Calculated properties

According to rev-vdW-DF2, magnesium carbodiimide (space group R-3m) has an atomic volume of 11 A^3/atom.

At the DFT (r2SCAN) level, Ag3In2Sn3 (space group R-3m) shows an atomic volume of 23 A^3/atom.

According to MACE-MPA-0 (machine-learned potential), InBP2 (space group P-4m2) has an atomic volume of 18 A^3/atom.

At the PET-OMat-S (machine-learned potential) level, LaAu2CuGa2 (space group P-3m1) shows an atomic volume of 20 A^3/atom.

In the lab, CuMoO4 (P-1) shows a volume of 11.13 Å³/atom (diffraction). At the DFT (r2SCAN) level, copper(II) molybdate (space group P4/nbm) shows an atomic volume of 11 A^3/atom.

According to DFT (r2SCAN), Na3AsS4 (space group I-42m) has an atomic volume of 27 A^3/atom.

At the DFT (r2SCAN) level, Cs2SnCl2At2 (space group I4/mmm) shows an atomic volume of 44 A^3/atom.

When CaTiN2 (Pmmn) is measured, the volume is 13.41 Å³/atom (293 K, diffraction). According to MS1, CaTiN2 (space group I-42d) has an atomic volume of 15 A^3/atom.

At the OFR2 level, TaMoCo4Al2 (space group P4/mmm) shows an atomic volume of 13 A^3/atom.

According to DFT (PBEsol), Cd6LaSc (space group P4/mmm) (+0.8% biaxial strain in the (001) plane) has an atomic volume of 22 A^3/atom.

Experimentally, UPb (I41/amd) has a volume of 27.57 Å³/atom (diffraction). According to PET-OMat-S (machine-learned potential), UPb (space group I4_1/amd) has an atomic volume of 27 A^3/atom.

At the GFN1-xTB (tight binding) level, B3AlNAs3 (space group P3m1) shows an atomic volume of 13 A^3/atom.

According to rVV10, AgPbOBr (space group P4/nmm) has an atomic volume of 27 A^3/atom.

At the optB86b-vdW level, NiAl2B2 (space group P4/mbm) shows an atomic volume of 10 A^3/atom.

At the PET-MAD-S 1.6+D3(BJ) (machine-learned potential) level, GaAl3SbPAs2 (space group Imm2) (Imm2 order with 50% unlike pairs) shows an atomic volume of 23 A^3/atom.

In experiments on Sn2P2O7 (P-1), the volume is 15.01 Å³/atom (93 K, diffraction). At the SevenNet-0 (machine-learned potential) level, alpha-Sn2P2O7 (space group P21/c) shows an atomic volume of 16 A^3/atom.